tetragonal Ni3In in I4/mmm, No. 139 / PET-OMat-S (machine-learned potential) / volume: 13.0 Å^3/atom
V3Se2Te4 in P-6m2 / r²SCAN+rVV10 / volume: 24.8 Å^3/atom
cubic Zr3NbN in Pm-3m, No. 221 / RPA@r²SCAN / E_form: -0.70 eV/atom
hexagonal VPd3 in P63/mmc, No. 194 / HSE06 / electronic DOS in a window of about ±0.2 eV centered on the Fermi energy: 0.500 states/eV per atom / spin polarization near EF: 50.61 % / largest single-site spin moment (m_max): 2.009 Bohr magnetons
tetragonal LaNiRuSn2 in P4/nmm, No. 129 / r2SCAN / calculated density: 8.464 g/cc / ⟨dNN⟩: 2.718 Å / a-axis lattice constant: 4.553 Å / lattice constant c: 10.15 Å / Ru-site bond length averaged over the 4 nearest neighbours: 2.632 Å
orthorhombic CaAu5Si2 in Immm, No. 71, +1% uniaxial strain along [010] / r2SCAN / volume: 19.1 Å^3/atom
tetragonal MoCo2Ti in I4/mmm, No. 139 / MACE-MPA-0 (machine-learned potential) (remark: without LO-TO splitting) / ω_max(Γ): 266 cm-1
C in R-3m, -1% uniaxial strain along [0001] / HSE12s / calculated electronic band gap: 0.00 eV [experiment: unstrained C (diamond, Fd-3m): band gap 5.3 eV (0 K)]
orthorhombic FePd2PtNi4 in Pmmm, No. 47 / BEEF-vdW / electronic DOS in a window of about ±0.4 eV centered on the Fermi energy: 1.180 states/eV per atom / spin polarization near EF: -50.46 % / largest single-site spin moment (m_max): 3.013 Bohr magnetons
orthorhombic VNi3Se4 in Ima2, No. 46 / PBEsol / electronic DOS in a window of about ±0.4 eV centered on the Fermi energy: 0.775 states/eV per atom / spin polarization near EF: 5.25 % / largest single-site spin moment (m_max): 0.533 Bohr magnetons / energy relative to the P-43m ordering: 98.25 meV atom⁻¹
Mg4HgSe5 in R-3m / r2SCAN / directionally averaged hole effective mass (harmonic mean): 0.535 m_e / optical transition energy (median): 5.437 eV
Y4Rh3Pt in P4/mmm, +2% biaxial strain in the (110) plane / PBEsol / calculated electronic band gap: 0.00 eV
trigonal BaMgAg2Nb2O8 in P-3, No. 147 / HSE06 (remark: doubtful) / directionally averaged hole effective mass (harmonic mean): 3.076 m_e
hexagonal Pt2Al3 in P63/mmc, No. 194 / PBEsol / E_form: -0.80 eV/atom [experiment: Pt2Al3 (P-3m1): formation enthalpy -475 kJ/mol (quoted from the de Boer and Pretorius compilations)]
rhombohedral Cu6Ge in R-3m, No. 166, at 6 GPa / mBEEF / electronic DOS in a window of about ±0.2 eV centered on the Fermi energy: 0.271 states/eV per atom
trigonal GaBN2 in P3m1, No. 156, +1% biaxial strain in the (0001) plane / MACE-MPA-0 (machine-learned potential) / strain energy: 2.245 meV atom⁻¹ / mean in-plane stress (negative in compression): 4.066 GPa
NiAgIr6 in P4/mmm / PBEsol / bulk modulus B: 315 GPa
rhombohedral CdZn4S2Se3 in R3m, No. 160, +1.2% biaxial strain in the (0001) plane / HSE06 / volume: 23.3 Å^3/atom
CSe2 in Pa-3 / HSE06 / calculated electronic band gap: 3.19 eV
orthorhombic Pt5Ga3 in Pbam, No. 55 / PET-OMAD-S (machine-learned potential) / E_form: -0.57 eV/atom
PbSi3 in Pmmn / SCAN+rVV10 / volume: 23.8 Å^3/atom
tetragonal Ta2Ni2Au in P4/mbm, No. 127 / SevenNet-l3i5 (machine-learned potential) (remark: without LO-TO splitting) / ω_max(Γ): 299 cm-1
rhombohedral SnSc6Te10 in R-3m, No. 166 / r²SCAN+D3(BJ) / volume: 30.1 Å^3/atom
SrCaIrPtSn4 in Amm2, +1% biaxial strain in the (001) plane / PET-OMat-S (machine-learned potential) / volume: 24.6 Å^3/atom